Measurements on NaI (Fm-3m) find an ionisation energy of 7.3 eV (photoemission threshold). Calculations on a (110) slab of sodium iodide (Fm-3m) (film thickness 4.5 Å) with HSE06 hybrid DFT yield an ionization potential of 6.51 eV.
With GGA-PBEsol, we obtain for the (100) surface of ZrTiO4 (Pmn21) (5.8 Å film) an ionization potential of 7.54 eV.
With rVV10, we obtain for a (11-20) slab of ordered NaTa<sub>0.5</sub>Nb<sub>0.5</sub>O<sub>3</sub> (R-3) (film thickness 11.1 Å) an ionization potential of 6.58 eV.
Measurements on the (110) surface of InSb (F-43m) find an ionisation energy of 4.77 eV (single crystal, (110) face, 300 K, p-type, 5e14 cm-3, photoelectric emission). Calculations on a (110) slab of indium antimonide-I (film thickness 4.6 Å) with rev-vdW-DF2 yield an ionization potential of 4.92 eV.
Calculations on the (100) surface of YSc2InN4 (I-4m2) (11.6 Å film) with HSEsol yield an ionization potential of 4.33 eV.
Calculations on an atomically thin sheet of ordered GaTe<sub>0.25</sub>Se<sub>0.75</sub> (P2/m) (1 monolayer) with PBEsol+D3(BJ) (remark: doubtful) yield an ionization potential of 5.32 eV.
Calculations on the (11-20) surface of GaVC2 (P63mc) (6.6 Å film) with GGA-PBEsol yield an ionization potential of 4.62 eV.
With GGA-PBEsol, we obtain for a (11-20) slab of ordered Ga<sub>0.5</sub>Al<sub>0.5</sub>As<sub>0.5</sub>Sb<sub>0.5</sub> (P3m1) (film thickness 6.3 Å) an ionization potential of 5.08 eV.
With HSEsol, we obtain for a (100) slab of ordered AlP<sub>0.6</sub>As<sub>0.4</sub> (Imm2) (film thickness 3.9 Å) an ionization potential of 6.40 eV.
Measurements on AlN (P63mc) find an ionisation energy of 9.5 eV (air-exposed epitaxial film, unchanged after sputter and anneal, synchrotron ARUPS). With HSE06@PBE, we obtain for an atomically thin sheet of aluminum nitride (P-6m2) (1 monolayer) an ionization potential of 6.22 eV.
With RPBE, we obtain for a (001) slab of rock salt yttrium nitride (film thickness 7.3 Å) an ionization potential of 2.96 eV.
With DFT-LDA, we obtain for an atomically thin sheet of boron nitride (P-6m2) (1 monolayer) an ionization potential of 6.09 eV.
With DFT-LDA, we obtain for an atomically thin sheet of PbSnO<sub>2</sub> (Pmm2) (2-layer stack) (remark: doubtful) an ionization potential of 4.45 eV.
Calculations on a (11-20) slab of B<sub>2</sub>NP (R3m) (film thickness 8.7 Å) with GGA-PBE yield an ionization potential of 4.83 eV.
With GGA-PBEsol, we obtain for a (001) film of PbTe (about 10 Å thick) an ionization potential of 4.53 eV.
Calculations on a (100) slab of ordered Ba<sub>0.5</sub>Sr<sub>0.5</sub>F<sub>2</sub> (Pmn2<sub>1</sub>) (film thickness 8.0 Å) with HSE06@PBE yield an ionization potential of 8.78 eV.
Calculations on the (010) surface of SnSi2 (Imm2) (18.6 Å film, hydrogen-capped) with WC yield an ionization potential of 4.37 eV.
Calculations on the (100) surface of CsNa3O2 (C2/m) (13.4 Å film) with GGA-PBEsol yield an ionization potential of 2.84 eV.
Calculations on an atomically thin sheet of BiSbTe<sub>3</sub> (R3m) (3-layer stack) with PBE0@PBE (remark: doubtful) yield an ionization potential of 4.96 eV.
Calculations on an atomically thin sheet of ordered Mg<sub>0.5</sub>Hg<sub>0.5</sub>I<sub>2</sub> (P2<sub>1</sub>/m) (2-layer stack) with PBE+D3(BJ) yield an ionization potential of 6.14 eV.
With PBE+D3(BJ), we obtain for the (100) surface of GeSiO4 (Pmn21) (7.0 Å film) an ionization potential of 6.92 eV.
Calculations on a (010) slab of ordered In<sub>0.25</sub>Ga<sub>0.75</sub>P<sub>0.5</sub>As<sub>0.5</sub> (Cm) (film thickness 6.0 Å) with GGA-PBEsol yield an ionization potential of 5.16 eV.
With r2SCAN meta-GGA, we obtain for a (100) slab of BiSbSe<sub>3</sub> (Pnma) (film thickness 17.4 Å) an ionization potential of 5.53 eV.
With HSE06@PBE, we obtain for an atomically thin sheet of 2H-WSSe (1 monolayer) (remark: doubtful) an ionization potential of 5.23 eV.
Calculations on a (100) slab of GaAl<sub>2</sub>As<sub>3</sub> (Imm2) (film thickness 12.1 Å) with HSE06@PBE yield an ionization potential of 5.59 eV.
Calculations on a (100) film of Mg5ZnO6 (about 13 Å thick) with WC yield an ionization potential of 4.89 eV.
Calculations on a (001) slab of rutile hafnia (film thickness 19.4 Å) with HSE06@PBE yield an ionization potential of 6.91 eV.
When the (110) surface of CdTe (F-43m) is measured, the ionisation energy is 5.78 eV ((110) face). With HSE06@PBE, we obtain for a (110) slab of zinc blende cadmium telluride (film thickness 9.2 Å) an ionization potential of 5.67 eV.
With SCAN, we obtain for a (010) slab of cotunnite-type calcium hydride (film thickness 3.5 Å) an ionization potential of 5.36 eV.
Calculations on a (100) slab of ordered GaP<sub>0.5</sub>As<sub>0.5</sub> (Pmn2<sub>1</sub>) (film thickness 4.0 Å) with HSE06@PBE yield an ionization potential of 6.09 eV.
With r2SCAN meta-GGA, we obtain for an atomically thin sheet of antimony(III) telluride (R-3m) (1 monolayer) an ionization potential of 4.99 eV.
Calculations on a (0001) slab of A-type yttria (P-3m1) (film thickness 17.4 Å) with r2SCAN meta-GGA yield an ionization potential of 6.57 eV.